SnMnTl2Te4 [#121] (-2% biaxial strain in the (001) plane) was studied in DFT (PBEsol), where its net magnetic moment equals 0.00 μB/atom. Co12Mo2WTa [#187] (+1% biaxial strain in the (0001) plane) was studied in DFT (PBEsol), where its net magnetic moment equals 0.15 μB/atom. Ni3Pt3Co4 [#156] was studied in r2SCAN+rVV10, where its net magnetic moment equals 1.12 μB/atom. Within DFT (PBEsol), MnSbS2Br [C2/m] (-3% biaxial strain in the (001) plane, other dimensions held) is found to have a net magnetic moment of 1.00 μB/atom. Within MN12-SX, FeCrNa6Si2C2O14 [#6] (+0.75% shear strain between [010] and [100]) (remark: not the ground state) is found to have a net magnetic moment of 0.31 μB/atom. MoGd2O2 [#139] (+1% uniaxial strain along [001]) was studied in r2SCAN meta-GGA, where its net magnetic moment equals 3.60 μB/atom. Within r2SCAN meta-GGA, IrCr5 [#123] (at 8 GPa) (remark: doubtful) is found to have a net magnetic moment of 0.41 μB/atom. PtIrBaO6 [#149] (+0.5% biaxial strain in the (0001) plane) was studied in DFT (PBEsol), where its net magnetic moment equals 0.16 μB/atom. Within HSE06 hybrid DFT, CoAuNa2O4 [#6] (+2% biaxial strain in the (100) plane, other dimensions held) is found to have a net magnetic moment of 0.00 μB/atom. Within r2SCAN meta-GGA, GaRh2Mn [#139] (on the lattice of VRh2Ga) is found to have a net magnetic moment of 0.97 μB/atom. In experiments on unstrained SnMnCu2S4 (I-42m), the saturation moment per atom is 0.5875 μB (in a saturating field, 1.4 K, vibrating-sample magnetometry). stannite-type SnMnCu2S4 (+1% uniaxial strain along [001]) was studied in SCAN, where its net magnetic moment equals 0.62 μB/atom. Within HLE16, C12H20CoN2O12 [#12] (at 0.5 GPa) is found to have a net magnetic moment of 0.06 μB/atom. Co2Ni3Pd3 [P2/m] (-1% uniaxial strain along [010]) was studied in DFT (PBEsol), where its net magnetic moment equals 0.81 μB/atom. Au5Mn3 [#123] was studied in r2SCAN meta-GGA, where its net magnetic moment equals 1.59 μB/atom. WCeO4 [#15] was studied in r2SCAN meta-GGA, where its net magnetic moment equals 0.03 μB/atom. Within r2SCAN+rVV10, MnRh2Pb4 [P4/mmm] (remark: not the ground state) is found to have a net magnetic moment of 0.00 μB/atom.